[LDA] InGaN2 in #156: bulk modulus B = 167 GPa
[PBEsol] perovskite-type GdRh3B, -2.4% uniaxial strain parallel to [001]: magnetization M = 1.40 μB per atom [expt.: unstrained GdRh3B (cubic perovskite, Pm-3m): saturation moment per atom 1.384 μB (powder, in a saturating field, SQUID magnetometry)]
[SevenNet-l3i5 (machine-learned potential)] Ta2V3C5 in #187: elastic constant C44 = 94.64 GPa
[LDA] TaNbN2 in #5, under uniaxial strain of -3.6% in the [100] direction, other dimensions fixed: calculated band-gap energy = 0.24 eV
[PBE] HgZnS2 in Cm, +0.8% biaxial strain in the (001) plane: mean atomic volume = 23.5 A^3/atom
[PBEsol] TiIn in #221: N(E) within ~0.2 eV of E_F = 1.582 states/eV per atom, avg. Fermi velocity v_F = 2.320 10⁵ m/s, maximum spin magnetic moment on a single atom = 0.000 μ_B
[LDA+U] Pb3SnTi2O9 in #99: mean atomic volume = 12.6 A^3/atom
[PBE] Ba2LaNbO6 in #12, -1.5% uniaxial strain parallel to [001]: a-axis lattice constant = 10.57 Å, unit-cell edge length b = 6.179 Å, length of lattice vector c = 6.110 Å, D_calc = 6.089 g/cm³, average nearest-neighbor distance ⟨d_NN⟩ = 2.188 Å, shortest center-to-vertex distance in the Ba coordination polyhedron = 2.689 Å